- Nb2AsP (Pc), (010) surface, 19.1 Å film: PBEsol mean distance to the nearest neighbour 2.519 Å, distance between the film's outermost nuclei 18.25 Å, shortest distance between two atoms 2.384 Å
- AgAuNb2Sc2 (Cm, No. 8): PET-OMat-S (machine-learned potential) bulk modulus 103 GPa
- SnGe2Te3 (Cm), (010) surface, 4.2 Å film: PBE electron affinity 3.90 eV
- 3R-MoSSe, ultrathin sheet, N = 3 layers: r2SCAN+rVV10 (remark: doubtful) electron affinity 3.72 eV
- SiGe (C2/c): r2SCAN density of states within about 0.2 eV of the Fermi level 0.086 states/eV per atom
- AlAsBiGa (I212121, No. 24): r2SCAN0 (remark: doubtful: it includes the strain energy of another functional's geometry) energy of mixing from GaAlBi2 and GaAlAs2 in the P-4m2 structure 35.50 meV/atom
- AlAs2Ga5N4 (P3m1, No. 156), O on the N site (O_N) (site 2 of 4), 1 of 12 replaced: PBEsol substitution energy -1.23 eV
- Ge7Si6Sn (R3, No. 146): GFN1-xTB (tight binding) calculated widest gap near the Fermi level 0.404 eV, calculated gap between filled and empty levels 0.404 eV
- O2Ti (P6222, No. 180): GW (G0W0@PBE) calculated band gap 5.49 eV [expt.: O2Ti (phase not stated): band gap 3.2 eV (bulk)]
- rhombohedral MoS2: HSE06 calculated band gap 1.29 eV
- Ta (Im-3m): PBE density of states within about 0.4 eV of the Fermi level 1.298 states/eV per atom
- ZnCl2 (Pna21), (100) surface, 12.8 Å film: PBEsol mean distance to the nearest neighbour 2.211 Å, distance between the film's outermost nuclei 11.01 Å, shortest distance between two atoms 2.134 Å
- CrPS4 (C2/m, No. 12), ultrathin sheet, N = 2 layers: LDA ionization potential 5.74 eV
- HfO4Ti (P4/nbm, No. 125): HSE06 calculated band gap 4.72 eV [expt.: HfO4Ti (orthorhombic, Pbcn): optical gap 3.42 eV (film, annealed, indirect allowed transition, XPS Hf:Ti 0.38:0.62, optical absorption)]
- HfNbCN (R3m): r2SCAN density of states within about 0.2 eV of the Fermi level 0.314 states/eV per atom, mean Fermi velocity 6.917 10⁵ m/s
- arsenopyrite (AsFeS): PBEsol lattice constant a 5.655 Å, lattice constant b 5.587 Å, lattice constant c 5.678 Å [expt.: a = 5.761, b = 5.684, c = 5.767 Å (single crystal, 298 K, single-crystal X-ray diffraction, on the paper's own axes)]
- Al2Ga4InN8Y (Cm, No. 8): PBE mean distance from In to its 4 nearest neighbours 2.156 Å, mean distance from Y to its 4 nearest neighbours 2.209 Å
- In2SSe(100) surface (Pmn21, No. 31), 6.1 Å thick: LDA electron affinity 5.01 eV
- zinc-blende OZn: TPSS (remark: doubtful: it includes the strain energy of another functional's geometry) formation energy -1.43 eV/atom [expt.: OZn (zincite, P63mc): formation enthalpy -348.3 kJ/mol (298 K)]
- wurtzite MgTe(10-10) surface (P63mc, No. 186), 12.0 Å thick: LDA electron affinity 3.77 eV
- BiGeSbSe4 (R3m, No. 160): HSEsol calculated smallest direct gap 0.329 eV
- face-centered cubic Ag(111) surface, 12.0 Å thick: LDA (remark: doubtful: it includes the strain energy of another functional's geometry) surface energy 1.15 J/m2 [expt.: Ag (Fm-3m): mean surface energy 1.14 J/m² (crystal-vapor)]
- GeMnSn(100) surface (P4/nmm, No. 129), 6.5 Å thick: PBE (remark: not the ground state) magnetic moment 0.86 μB/atom
- hcp Tc(0001) surface, 8.8 Å thick: revPBE work function 4.64 eV [expt.: Tc (P63/mmc): work function 4.58 eV (polycrystal)]